First-principles data

At the r2SCAN level, δ-TiH2 (space group Fm-3m) shows a lowest optical phonon frequency at Γ (imaginary shown as negative) of 1113 1/cm. At the LDA level, FeCoNi2 (space group C2/m) (remark: doubtful) shows a D(E) averaged from about 0.2 eV below to about 0.2 eV above E_F of 1.250 states/eV per atom. At the LDA level, manganese monosulfide (MnS) (space group P6_3/mmc, #194) (at p = 10 GPa) shows a D(E) averaged from about 0.2 eV below to about 0.2 eV above E_F of 0.381 states/eV per atom and a maximum atom-resolved spin moment of 2.616 μB. As measured, MnS (α, Fm-3m) at ambient pressure has an ordered moment of 5 μB (for Mn, 4.2 K). According to PBE, AgInSn (space group Imm2, #44) (remark: doubtful: it includes the strain energy of another functional's geometry) has an E_form of 0.1 eV per atom. At the HSE06@PBE level, GaAlN2 (space group P3m1, #156) ((0001) plane strained biaxially by -3%) shows a computed band gap of 3.8 eV. At the PBEsol level, HfZr2N3 (space group I4/mmm) (+0.8% uniaxial strain along [001]) shows a D(E) averaged from about 0.2 eV below to about 0.2 eV above E_F of 0.311 states/eV per atom, a total energy per atom referenced to zero strain of 1.201 meV per atom and a uniaxial stress (tension positive) of 4.301 GPa. According to PBEsol, BaAu2 (space group P6/mmm) has an E_form of -0.7 eV per atom. According to r2SCAN, silicon(IV) oxide (SiO2) (space group C222_1, #20) has a mean atomic volume of 15 Å3/atom. Experiment gives it a volume of 15.08 Å³/atom (diffraction). At the PBE level, Sn3SiGe4 (space group Amm2, #38) (-0.8% axial strain in the [001] direction) shows an a of 4.298 angstrom, a lattice parameter b of 8.604 angstrom, a unit cell dimension c of 12.10 angstrom, a mass density of 5.010 g/cc, a ⟨d_NN⟩ of 2.565 angstrom and a shortest Sn nearest-neighbour distance of 2.627 angstrom. At the PBEsol level, HfZrGe2O8 (space group I-4, #82) shows a K_0 of 227 GPa. At the r2SCAN level, Li3NbS4 (space group P-43m, #215) ((001) plane strained biaxially by +2.25%) shows a lowest optical phonon frequency at Γ (imaginary shown as negative) of 95.21 1/cm. According to r2SCAN, NbWAs2P2 (space group Cm) has an E_form of -0.4 eV per atom. At the PET-MAD-S 1.6 (machine-learned potential) level, CsCl-type CoGa (-1.6% axial strain in the [111] direction) shows a total energy per atom referenced to zero strain of 2.663 meV per atom and a uniaxial stress (tension positive) of -4.804 GPa. According to PET-MAD-S 1.6 (machine-learned potential), NaS (space group Pm-3m) has a mean atomic volume of 19 Å3/atom. Experiment gives NaS (R-3m) a volume of 26.23 Å³/atom (diffraction). According to GFN1-xTB (tight binding), wurtzite gallium monoarsenide (space group P6_3mc, #186) has a mean atomic volume of 24 Å3/atom. When GaAs (F-43m) is measured, the volume is 22.59 Å³/atom (diffraction). According to LDA, RbInZr2O6 (space group I-42m, #121) (at p = 6 GPa) has a mean atomic volume of 12 Å3/atom. At the PBEsol level, 14H-carborundum ((10-10) plane strained biaxially by -3%) (remark: doubtful) shows a total energy per atom referenced to zero strain of 34.92 meV per atom. According to PBEsol, Zr6CB5 (space group C2/m, #12) has a mass density of 6.028 g/cc, a ⟨d_NN⟩ of 2.370 angstrom, an a of 5.913 angstrom, a lattice parameter b of 10.22 angstrom, a unit cell dimension c of 5.926 angstrom and an angle β between the conventional lattice vectors a and c of 109.3 degrees. According to PBEsol, Cd2SSe (space group P6_3mc, #186) has a mass density of 5.265 g/cc, a ⟨d_NN⟩ of 2.554 angstrom, an a of 4.215 angstrom, a unit cell dimension c of 13.77 angstrom and a mean distance between the cadmium site and the 4 closest atoms of 2.582 angstrom. According to PBE, Mn2FeSi (space group Fm-3m, #225) (remark: not the ground state; without LO-TO splitting) has a highest phonon wavenumber at q = 0 (without LO–TO splitting) of 355 1/cm. At the PBEsol level, LuScSi2O7 (space group C2, #5) shows an a of 6.608 angstrom, a lattice parameter b of 8.621 angstrom, a unit cell dimension c of 4.695 angstrom, a mass density of 4.928 g/cc, a ⟨d_NN⟩ of 1.723 angstrom and an angle β between the conventional lattice vectors a and c of 102.0 degrees. At the PBEsol level, HfTi2VO8 (space group P-4m2, #115) shows a mean atomic volume of 12 Å3/atom. At the r2SCAN level, ZrSeTe (space group R3m) (remark: doubtful: it includes the strain energy of another functional's geometry) shows an E_form of -1.2 eV per atom. At the r2SCAN level, cubic lead hafnium oxide (p = 4 GPa, initial space group Pmmm) shows a computed lowest direct bandgap of 2.914 eV. When PbHfO3 (perovskite, Pbam) at ambient pressure is measured, the band gap is 3.4 eV (optical measurement).